{"compound": "GaB2N2P", "space_group": "P3m1, No. 156", "method": "r²SCAN", "aggregate shear-wave velocity V_S [km s⁻¹]": 5.207, "elastic Debye temperature θ_D [K]": 807.0}
{"compound": "NaLaZr2O6", "space_group": "P4/mmm, No. 123", "system": "pressurized to 2 GPa", "method": "GGA-PBE", "unit-cell parameter a [Å]": 4.089, "c [Å]": 8.340, "volumetric mass density [g cm⁻³]": 5.244, "⟨d_NN⟩ [Å]": 2.217, "min. La–1NN distance [Å]": 2.731, "largest La–ligand distance in the first coordination shell [Å]": 2.891}
{"compound": "PdAuSn2", "space_group": "P-3m1, No. 164", "system": "uniaxial [0001] strain of +2%, laterally clamped", "method": "GGA-PBE", "density of states within about 0.2 eV of the Fermi energy [states/eV per atom]": 0.363, "average Fermi velocity [10⁵ m/s]": 9.325, "energy relative to the unstrained structure [meV atom⁻¹]": 3.193, "axial stress under uniaxial loading (tensile positive) [GPa]": 2.592}
{"compound": "In2GaAl3S9", "system": "2D form", "method": "GGA-PBEsol", "⟨d_NN⟩ [Å]": 2.362, "separation of the outermost nuclei along the surface normal [Å]": 5.974, "unit-cell parameter a [Å]": 6.239, "average distance from the Al site to its 6 nearest neighbors [Å]": 2.488}
{"compound": "Na6Sn2S7", "space_group": "C2/c", "method": "PET-OMAD-S (machine-learned potential)", "V/N [Å3/atom]": 24.4, "lab value": "volume = 24.72 Å³/atom (diffraction)"}
{"compound": "ScGaO3", "space_group": "Cm, No. 8", "method": "MACE-MPA-0 (machine-learned potential)", "E_form [eV/atom]": -2.77}
{"compound": "SiO2", "space_group": "Fd-3m, No. 227", "system": "pressurized to 1.5 GPa", "method": "WC", "effective mass of electrons [m_e]": 0.59, "lab value": "SiO2 (amorphous): electron mass = 0.5 m_e (film, tunnelling effective mass, thermally grown thin oxide, Fowler-Nordheim tunnelling)"}
{"compound": "BaLaGaO4", "space_group": "I4mm, No. 107", "system": "+3% strain applied along the [001] axis", "method": "r²SCAN", "computed band gap [eV]": 3.46}